Calculated properties

* cubic HgTe (110) surface (F-43m), 9.2 Å film: DFT (PBEsol) ionization potential 4.90 eV [experiment: HgTe (F-43m): ionisation energy = 5.5 eV (photoelectric threshold)]
* WSSe (P-3m1), sheet, 3 layers: DFT-LDA (remark: doubtful) ionization potential 5.40 eV
* CuBiSCl2 (100) surface (Cmcm), 6.0 Å film: PBEsol+D3 ionization potential 5.88 eV
* In2GaAs3 (11-20) surface (P3m1), 6.3 Å film: PBE+D3(BJ) ionization potential 4.81 eV
* Ag3Cl2Br (100) surface (Immm), 4.0 Å film: DFT (PBE) ionization potential 5.94 eV
* ordered Sc0.5Al0.5N (010) surface (Pna2_1), 3.4 Å film: r2SCAN meta-GGA ionization potential 4.46 eV
* mohite (Cu2SnS3), (010) surface, 16.9 Å film: HSEsol ionization potential 5.45 eV [experiment: Cu2SnS3 (Cc): ionisation energy = 5.18 eV (powder, photoemission yield spectroscopy)]
* ferroelectric orthorhombic ZrO2 (100) surface, 5.3 Å film: PBE0@PBE ionization potential 8.94 eV
* GeSe, 2D form: DFT (PBEsol) ionization potential 4.32 eV
* HgGeBrCl5, 2D form: PBE+D3 (remark: doubtful) ionization potential 7.13 eV
* ordered Mg0.6Zn0.4O (001) surface (Immm), 15.1 Å film: r2SCAN meta-GGA ionization potential 5.94 eV
* rock-salt PbSe (Fm-3m), (110) surface, 19.8 Å film: DFT (PBE) ionization potential 4.47 eV
* cubic K2PtBr6 (111) surface (Fm-3m), 17.3 Å film: PW91 ionization potential 6.23 eV
* MoSSe, 2D form: DFT-LDA (remark: doubtful) ionization potential 5.54 eV
* LiGaSe2 (11-20) surface (R3m), 6.1 Å film: MS2 ionization potential 6.08 eV
* AlBN2 (11-20) surface (P3m1), 8.6 Å film: PW91 ionization potential 5.15 eV